Calculations on vacancy-ordered double perovskite Cs2SnCl6 with r2SCAN+SOC yield a lowest optical phonon frequency at Γ (imaginary shown as negative) of 49.37 cm⁻¹.

Calculations on TaNbS2Te2 (P-6m2) (-3% biaxial strain in the (0001) plane) with PBE+D3(BJ) yield a lattice strain Δd/d_0 of the (0001) planes of 3.648 %.

With PBEsol, we obtain for Y2Ti2O3S3 (No. 115) an average volume per atom of 17 Å^3/atom.

Calculations on Li2TaNbO6 (Fm-3m) with LAK yield a calculated energy gap of 2.6 eV.

Calculations on NaTaS3 (No. 160) (at 2 GPa) with WC yield a calculated smallest valence-to-conduction band gap at the same k-point of 1.480 eV.

With LDA, we obtain for a two-dimensional crystal of VWS2Se2 a density of states within about 0.2 eV of the Fermi energy of 0.600 states/eV per atom.

With LDA, we obtain for ZrMo2TiSi4 (No. 25) a density of states within about 0.2 eV of the Fermi energy of 0.514 states/eV per atom.

Calculations on monoclinic In2Ge2O7 (at 5 GPa) with PBEsol+D3(BJ) yield a calculated energy gap of 2.0 eV. As measured, In2Ge2O7 (C2/m) at ambient pressure has a band gap of 4.43 eV.

Calculations on CsSnI2Br perovskite (No. 123) with PET-MAD-S 1.6 (machine-learned potential) yield an elastic stiffness constant C44 of 5.67 GPa, a Poisson's ratio (Hill) of 0.288, a longitudinal acoustic velocity (polycrystalline average) of 2.579 km/s, a v_t (polycrystal) of 1.408 km/s and a Debye temperature derived from elastic moduli of 131.4 K.

Calculations on a two-dimensional crystal of SnSSe (+6% biaxial strain in its plane) with PBE+D3 yield a hole conductivity effective mass (directional harmonic mean) of 1.860 mₑ.

Calculations on MgHfSb2 (R-3m) with LDA yield a ΔH_f of -0.4 eV atom⁻¹.

With r²SCAN, we obtain for AuInSe2 (No. 156) a density of states within about 0.2 eV of the Fermi energy of 0.164 states/eV per atom.

With r²SCAN, we obtain for SrSi2 (P4132) an average volume per atom of 23 Å^3/atom. In experiments on it, the volume is 23.26 Å³/atom (diffraction).

With LDA, we obtain for SnSi3O8 (C2/m) (+2% uniaxial strain along [010]) (remark: doubtful: it includes the strain energy of another functional's geometry) an energy relative to the unstrained structure of 8.806 meV per atom.

With LDA, we obtain for Ge5Sn (No. 10) a density of states within about 0.4 eV of the Fermi energy of 0.069 states/eV per atom.

Calculations on InAl3As4 (No. 215) (+0.75% uniaxial strain along [001]) with PET-OMAD-S (machine-learned potential) yield an energy relative to the unstrained structure of 0.257 meV per atom and a uniaxial stress (+ tensile, − compressive) of 0.445 GPa.